Task: estimate the DFT-r2SCAN result for BaAgMgF7 in P21/c, no. 14.
Answer: mean atomic volume 14 Å3/atom

Task: estimate the r2SCAN+U+rVV10 result for Rb2NiHCl6 in C2/m, no. 12.
Answer: mean atomic volume 24 Å3/atom

Q: What does DFT-r2SCAN give for LaScAu4 in P4/mmm, no. 123?
A: The mean atomic volume is 21 Å3/atom.

Q: What does DFT-r2SCAN give for ScFeGa3 in Pm-3m, no. 221?
A: The mean atomic volume is 16 Å3/atom.

Task: estimate the r2SCAN+rVV10 result for K4CuAgAs2 in C2/m, no. 12.
Answer: mean atomic volume 28 Å3/atom

Task: estimate the DFT-r2SCAN result for La2Pd9Sb3 in Cmcm, no. 63.
Answer: mean atomic volume 19 Å3/atom

Task: estimate the DFT-r2SCAN result for Co2MnS4 in P4122, no. 91.
Answer: mean atomic volume 16 Å3/atom

Q: What does DFT-r2SCAN give for RaTcO3 in P63/mmc, no. 194?
A: The mean atomic volume is 14 Å3/atom.

Task: estimate the r2SCAN+U+rVV10 result for Cu(H3PO4)2(H2PO4)2 in P-1, no. 2.
Answer: mean atomic volume 9 Å3/atom

Q: What does r2SCAN+rVV10 give for La3AuN in Pnma, no. 62?
A: The mean atomic volume is 25 Å3/atom.

Q: What does r2SCAN+U give for Sr2CrUO6 in P21/c?
A: The mean atomic volume is 14 Å3/atom.

Q: What does r2SCAN+U+rVV10 give for KCaCrBr6 in P-31c, no. 163?
A: The mean atomic volume is 32 Å3/atom.

Task: estimate the r2SCAN+U result for CoV3(PO4)6 in P1.
Answer: mean atomic volume 13 Å3/atom

Q: What does DFT-r2SCAN give for Li2Ce2As2O in I4/mmm?
A: The mean atomic volume is 20 Å3/atom.

Measurements on NaClO4 (Cmcm) find a volume of 13.58 Å³/atom (diffraction).
Q: What does DFT-r2SCAN give for anhydrite-type NaClO4?
A: The mean atomic volume is 13 Å3/atom.

Task: estimate the DFT-r2SCAN result for Zr6FeCo in Amm2.
Answer: mean atomic volume 20 Å3/atom

Task: estimate the DFT-r2SCAN result for Ba5Ga5Si in P-6m2.
Answer: mean atomic volume 30 Å3/atom

Task: estimate the DFT-r2SCAN result for YGa3 in P63/mmc.
Answer: mean atomic volume 19 Å3/atom

Q: What does DFT-r2SCAN give for 12442-type KCa2Fe4As4F2?
A: The mean atomic volume is 18 Å3/atom.

Task: estimate the DFT-r2SCAN result for CaYNi4P4 in P4/mmm, no. 123.
Answer: mean atomic volume 14 Å3/atom

Q: What does r2SCAN+rVV10 give for CdZnMnTe3 in Imm2, no. 44?
A: The mean atomic volume is 31 Å3/atom.

Task: estimate the r2SCAN+rVV10 result for Cu2Br3F in C2/m, no. 12.
Answer: mean atomic volume 22 Å3/atom

Task: estimate the DFT-r2SCAN result for Sr2Ir4GaSi3 in P-4m2, no. 115.
Answer: mean atomic volume 18 Å3/atom

Task: estimate the DFT-r2SCAN result for Li2HgGeO4 in I-42m, no. 121.
Answer: mean atomic volume 12 Å3/atom